Within DFT-PBE, TaGeC2 [P63mc] is found to have an average volume per atom of 13.7 Å³ per atom.

As measured, MgZn3O4 (alloy, P63mc) has a band gap of 3.83 eV (film, optical absorption). Within DFT-HSE06, MgZn3O4 [P-43m] is found to have a calculated minimum direct energy gap of 2.928 eV.

Within rSCAN, B3AlN2P2 [P3m1] (remark: doubtful: it includes the strain energy of another functional's geometry) is found to have a formation energy per atom of -0.55 eV/atom.

Experimentally, unstrained SnBr2 (Pnma) has a band gap of 3.4 eV (powder, 300 K, diffuse reflectance). Within GLLB-SC, SnBr2 [Pnma] (-3.6% biaxial strain in the (001) plane) is found to have a calculated minimum direct energy gap of 3.711 eV.

Within DFT-PBEsol, orthorhombic Ni3CoGe2Si2 [Pmm2] (-3.6% axial strain along [010] at fixed cross-section) is found to have a DOS within ~0.4 eV of E_F of 0.366 states/eV per atom, an energy relative to the unstrained structure of 10.92 meV per atom and a longitudinal stress in uniaxial tension (+) or compression (−) of -8.097 GPa.

tetragonal SnPb4Se5 [I4/mmm] (applied [100]–[001] shear of +0.75%) was studied in DFT-r2SCAN, where its calculated E_g equals 0.00 eV.

Within PET-OMat-S (machine-learned potential), tetragonal TiHfN2 [P4/mmm] (+3% biaxial strain in (001), no Poisson relaxation) is found to have an energy relative to the unstrained structure of 36.07 meV per atom and an average in-plane normal stress (+ tensile, − compressive) of 16.28 GPa.

Within DFT-r2SCAN, orthorhombic WNb3O8 [Cmmm] ((100)-plane biaxial strain: -0.75%) is found to have a longest O bond length in the first coordination shell of 2.100 angstrom and a strain component in the direction normal to (100) of 0.263 %.

When CoTi (Pm-3m) is measured, the formation enthalpy is -82.6 kJ/mol, or -0.428 eV/atom (298 K, direct synthesis calorimetry). Within DFT-PBE, rhombohedral CoTi [R-3m] is found to have a formation energy per atom of -0.08 eV/atom.

orthorhombic AlBiPAs [Pmm2] was studied in SevenNet-l3i5 (machine-learned potential), where its formation energy per atom equals -0.11 eV/atom.

Within DFT-PBEsol, Sc2Ge2O5 [P-3m1] is found to have a calculated minimum direct energy gap of 0.976 eV.

Experimentally, NiSi2 (Fm-3m) has a volume of 13.17 Å³/atom (diffraction). NiSi2 [I4/mmm] was studied in DFT-PBEsol, where its average volume per atom equals 12.5 Å³ per atom.

tetragonal CdPbGeSe4 [I-4] was studied in PET-MAD-S 1.6 (machine-learned potential) (remark: without LO-TO splitting), where its highest optical phonon frequency at Γ equals 278 cm⁻¹.

orthorhombic GeSi3O8 [Pmmm] (uniaxial strain ε = -0.5% along [001]) was studied in PBE0@PBE, where its calculated E_g equals 6.79 eV.

Experiment gives BN (hexagonal (h-BN), P63/mmc) a smallest direct gap of 6.45 eV (film, doped, 300 K, photocurrent excitation spectroscopy). h-BN [P6_3/mmc] ((0001)-plane biaxial strain: -1.5%) was studied in HSE06@PBE, where its calculated minimum direct energy gap equals 4.938 eV.

monoclinic Bi2Zn3S2Cl8 [C2/m] was studied in PBE+D3 (remark: doubtful: it includes the strain energy of another functional's geometry), where its formation energy per atom equals -0.99 eV/atom.

Within AM05, BaCaTi2O6 [P4/mmm] (on the lattice of BaSrTi2O6) is found to have a calculated minimum direct energy gap of 2.002 eV.

In experiments on ZrSrO3 (Pnma), the Poisson's ratio is 0.25. Within DFT-PBEsol, cubic perovskite ZrSrO3 is found to have a Poisson's ratio ν_H in the Hill approximation of 0.254, a polycrystalline longitudinal sound velocity of 7.528 km s⁻¹, a transverse acoustic velocity v_T in polycrystalline form of 4.321 km s⁻¹ and an elastic Debye temperature θ_D of 591.1 K.

Within DFT-PBEsol, orthorhombic NaHZnSiO4 [P2_12_12_1] ((100)-plane biaxial strain: +2.25%) (remark: doubtful) is found to have a harmonic mean of the directional hole effective masses of 2.687 m0.

β-Si3N4 (uniaxial strain ε = +1% along [11-20]) was studied in DFT-PBE, where its energy relative to the unstrained structure equals 1.022 meV per atom and its longitudinal stress in uniaxial tension (+) or compression (−) equals 3.140 GPa.

Experiment gives CuI (cubic, F-43m) a formation enthalpy of -68 kJ/mol, or -0.352 eV/atom (298 K). CuI [P-3m1] was studied in PBE+D3(BJ), where its formation energy per atom equals -0.30 eV/atom.

Experiment gives unstrained GaPt3 (γ', AuCu3 type, Pm-3m) a = 3.892 Å. Within DFT-PBEsol, L12 GaPt3 (uniaxial strain ε = +0.75% along [111]) is found to have a lattice parameter a of 3.893 angstrom, a calculated density of 18.43 g/cm³, an average nearest-neighbor distance ⟨d_NN⟩ of 2.744 angstrom, a min. Ga–1NN distance of 2.744 angstrom, a longest Ga bond length in the first coordination shell of 2.762 angstrom and a mean ε_trans of -0.220 %.

Experimentally, unstrained InSb (sphalerite, F-43m) has a band gap of 0.17 eV (300 K, direct). Within TPSS, wurtzite InSb [P6_3mc] ((0001)-plane biaxial strain: +1%) is found to have a calculated E_g of 0.00 eV.

Within DFT-HSE06, tetragonal SnTiSr2O6 [P4/mmm] is found to have a calculated E_g of 3.29 eV.